First-principles data

N12-SX predicts that demicheleite-(Cl) (bismuth sulfochloride) has a computed largest energy gap near the Fermi level of 2.712 eV and a computed energy gap between occupied and unoccupied states of 2.712 eV. Experiment gives BiSCl (Pnma) a band gap of 1.89 eV (experimental value quoted from Springer Materials).

rVV10 predicts that the point defect In(Se)⁰ (site 1 of 4) in ordered In₀.₅Ga₀.₅Se (P6̄m2) (48-atom cell) (remark: doubtful) has a total spin moment per cell of 0.373 μB and a highest spin moment of any atom of 0.038 μB.

DFT (r2SCAN) predicts that IrCo₃Ni (Cm) has a mean density of states in a window of roughly ±0.4 eV centred on E_F of 0.950 states/eV per atom, a near-E_F spin polarization of -57.76 %, an isotropic shear modulus μ (Hill approximation) of 118.9 GPa, an aggregate Young's modulus Y (VRH) of 305.3 GPa, a highest spin moment of any atom of 2.040 μB and a Poisson's ratio (Voigt–Reuss–Hill average) of 0.283.

DFT-PBEsol predicts that the La₃Au₂Si₄ (001) surface (C2/m) (8.3 Å film) has a surface energy γ of 1.2 J/m2.

MS-B86bl gives the point defect Pt(V)⁰ in V₂Pt₃ (I4/mmm) (25-atom cell) a mean density of states in a window of roughly ±0.4 eV centred on E_F of 0.827 states/eV per atom.

hybrid DFT (HSE06) predicts that the Ba₂OHI (100) surface (C2/m) (6.1 Å film) has an EA of 1.5 eV.

PET-OMat-S (machine-learned potential) predicts that FeCoNi3 (I4mm) has a second-order elastic constant C44 of 101.9 GPa, a Poisson's ratio (Voigt–Reuss–Hill average) of 0.314, a polycrystalline P-wave velocity of 5.631 km/s, a transverse elastic wave velocity in the polycrystal of 2.934 km/s and a Debye temperature Θ_D from the average sound velocity of 439.9 K.

r2SCAN-L predicts that V₆MoFe (P4/mmm) has a mean density of states in a window of roughly ±0.4 eV centred on E_F of 1.101 states/eV per atom.